1. MgHOF [Pnma, #62], P$_\text{O}$, on 1 of 8 sublattice sites: DFT-LDA (remark: doubtful: the moment doesn't fit the electron count, so bands are partly filled on this k-mesh) calculated max. energy gap near E$_F$ 1.734 eV, calculated energy of the lowest unoccupied state relative to the highest occupied state 0.000 eV
2. PdF$_3$ [P321, #150], (10$\bar{1}$0)-oriented surface, thickness t = 10.9 Å: r2SCAN+SOC calculated E$_{gap}$ 0.00 eV
3. antiferroelectric NaCN: r2SCAN meta-GGA lattice parameter a 3.590 Å, unit cell dimension b 5.373 Å, c lattice constant 4.844 Å, calculated density 1.742 g/cm3, mean distance to the closest neighbouring atom 1.606 Å, average N nearest-neighbor distance 1.173 Å [measured: a = 3.621, b = 5.446, c = 4.823 Å (5 K, neutron powder diffraction, on the paper's own axes); NaCN (Fm-3m): density = 1.546 g/cm³]
4. Pd$_5$Au$_2$Ag [Pbam, #55], Li$_\text{Ag}$, on 1 of 4 sublattice sites: DFT (PBEsol) ΔE$_{sub}$ -1.00 eV
5. Rb4AlIn5 [I4mm]: r2SCAN meta-GGA formation energy per atom -0.20 eV per atom
6. Pt$_2$S$_2$SeTe [Cm, #8], neutral Se$_\text{Te}$ (site 2 of 2), 36-atom supercell, referenced to the pure elements: r2SCAN meta-GGA (remark: doubtful: it includes the strain energy of another functional's geometry) energy of formation -0.21 eV
7. VHf4TaC6 [P1], neutral Hf vacancy (site 4 of 4), 36-atom cell: DFT (PBEsol) DOS near E$_F$ (about ±0.4 eV) 0.286 states/eV per atom
8. K$_2$VCl$_3$F [Immm, #71]: LDA+U (remark: not the ground state) hole effective mass (harmonic mean over directions) 2.452 m0, largest on-site spin moment 2.788 μ_B
9. CdSnSiO$_5$ [C2/c, #15]: HSE06 hybrid DFT lattice parameter a 6.855 Å, unit cell dimension b 8.673 Å, c lattice constant 7.313 Å
10. V$_5$Mo$_4$Rh [P4/mmm, #123]: MS-B86bl (remark: doubtful: it includes the strain energy of another functional's geometry) formation energy per atom -0.20 eV per atom
11. Mn4CuS8 [F-43m], (001) surface, 13.8 Å film: WC (remark: not the ground state) work function Φ 5.34 eV
12. CrRu$_3$ [Imm2, #44], neutral Ru$_\text{Cr}$, 36 atoms per supercell: r2SCAN meta-GGA mean outward NN displacement Δr around the defect 0.020 Å, largest displacement magnitude among host-lattice atoms 0.031 Å
13. Ti3Ru [Immm], (100) surface, 9.2 Å film: DFT (PBEsol) surface formation energy 2.55 J m-2
14. Ag$_6$Au$_2$Al [Immm, #71]: DFT (PBEsol) DOS near E$_F$ (about ±0.4 eV) 0.283 states/eV per atom, ω$_{max}$(Γ) of the simulation cell 208.6 cm^-1, enthalpy of mixing ΔH$_{mix}$ from the I4/mmm end members Ag$_8$Al and Au$_8$Al -31.01 meV atom⁻¹
15. CsInVCl$_6$ [P312, #149], (11$\bar{2}$0)-oriented surface, thickness t = 13.0 Å: MACE-MPA-0 (machine-learned potential) (remark: not the ground state) surface formation energy 0.20 J m-2
16. TiV$_3$ [P4/nmm, #129], (100)-oriented surface, thickness t = 7.5 Å: DFT-LDA DOS near E$_F$ (about ±0.2 eV) 1.297 states/eV per atom